PBE+D3(BJ) predicts that MgO (magnesium oxide) (space group P4₂/mnm, #136) has a volume of 12.6 Å³ per atom. In the lab, MgO (Fm-3m) shows a volume of 9.34 Å³/atom (296 K, diffraction).

DFT-PBEsol predicts that CrGaO₃ (chromium gallium oxide) (space group R32, #155) (+2.25% (0001) biaxial strain) has a volume of 9.8 Å³ per atom.

rigid-ion Morse (force field) gives GeSi₂O₆ (space group C2, #5) (+3% (001) biaxial strain) a volume of 14.5 Å³ per atom.

PET-OMat-S (machine-learned potential) predicts that CrFeNi₂P₂ (chromium iron nickel phosphide) (space group P6̄2m, #189) (+3% (0001) biaxial strain) has a volume of 11.6 Å³ per atom.